DFT results

compound  symmetry  case  functional  result  observed
HfZr3O8  Amm2  Nb substituting for Zr (site 1 of 2), 1 in 6  DFT-PBE  M$_{tot}$ per cell 1 μ_B; largest local spin magnetic moment μ$_{spin}$ 0.732 μ_B  -
orthorhombic Al$_2$GaP$_2$As (010) surface  Imm2, no. 44  7.9 Å thick  DFT-PBE  average nearest-neighbor distance 2.373 angstrom; separation of the film's two opposite outermost atomic planes 6.433 angstrom; minimum atomic pair distance r$_{min}$ 2.345 angstrom  -
tetragonal bismuth oxyselenide (Bi$_2$O$_2$Se)  I4/mmm, no. 139  (101) surface plane, 3.7 Å thick  DFT-PBE  average nearest-neighbor distance 2.294 angstrom; separation of the film's two opposite outermost atomic planes 1.974 angstrom; minimum atomic pair distance r$_{min}$ 2.125 angstrom  -
ScAlO3  R3c  -  DFT-PBE  lattice parameter a 5.103 angstrom; unit-cell parameter c 13.31 angstrom; calculated density 3.980 g/cc; average nearest-neighbor distance 1.926 angstrom; minimum atomic pair distance r$_{min}$ 1.890 angstrom  ScAlO3 (perovskite, Pnma): density 4.28 g/cm³
Zn2Cd3S4Te  I-4m2  -  DFT (r2SCAN)  average volume per atom 25 Å³ per atom  -
BiSb3Te6  Cm  neutral Te vacancy (site 3 of 6), 30-atom cell  PBE+D3(BJ)  calculated maximum gap around the Fermi energy 0.231 eV; calculated energy gap between occupied and unoccupied states 0.231 eV  undoped BiSb3Te6 (alloy, R-3m): band gap 0.17 eV (FTIR absorption edge)
C49 hafnium disilicide  Cmcm, no. 63  neutral V$_{Si}$ (next to 6 Hf and 2 Si), Si-rich environment, 30 atoms per supercell  DFT-PBEsol  formation enthalpy 1.0 eV  -
AsP  -  (11$\bar{2}$0)-oriented film, ~9 Å thick  hybrid DFT (HSE06)  ionization potential 5.3 eV  -
MgZnO2  Cm  (010) surface, 8.2 Å film  DFT (LDA)  ionization potential 5.8 eV  -
orthorhombic tin monoxide (SnO)  Pmn2$_1$, no. 31  -  rev-vdW-DF2  electron effective mass m* 0.34 m₀  -
tetragonal copper thallium selenide Cu$_2$TlSe$_2$ (100) surface  I4/mmm, no. 139  7.6 Å thick  PET-MAD-S 1.6 (machine-learned potential)  specific surface energy 0.4 J/m²  -
rhombohedral indium gallium aluminum phosphide In$_2$Ga$_2$AlP$_5$ (11$\bar{2}$0) surface  R3m, no. 160  6.0 Å thick  DFT-PBEsol  specific surface energy 0.8 J/m²  -